Calculated properties

Formula, Space group, Case, measured, Method, Remark, Maximum zone-center phonon frequency (no LO-TO splitting) [1/cm]
ordered Cs1.5Rb0.5S, "P-4m2, no. 115", -, -, r2SCAN, without LO-TO splitting, 176
Lu2C3N6, "R32, no. 155", +0.75% biaxial strain parallel to (10-10), unstrained Lu2C3N6 (R-3c): highest zone-centre phonon 2080 cm⁻¹ (infrared), PBEsol, without LO-TO splitting, 2061
AgAuN4Te2, "P-1, no. 2", -, -, HSE06+D3, without LO-TO splitting, 2545
ordered Hf0.5Ti0.5MoN2, "P2/m, no. 10", -, -, PET-MAD-S 1.6 (machine-learned potential), without LO-TO splitting, 576
MgRh2B2, I4/mmm, -, -, PBEsol, without LO-TO splitting, 627
BaZrSb2O8, P-3m1, -, -, PBEsol0, without LO-TO splitting, 958
ZnSnF6, R-3, +1.5% biaxial strain in the (0001) plane, -, PBEsol, without LO-TO splitting, 598
InGa5P5Sb, "P3m1, no. 156", using the InGa5As5Sb cell parameters, -, GFN1-xTB (tight binding), without LO-TO splitting, 337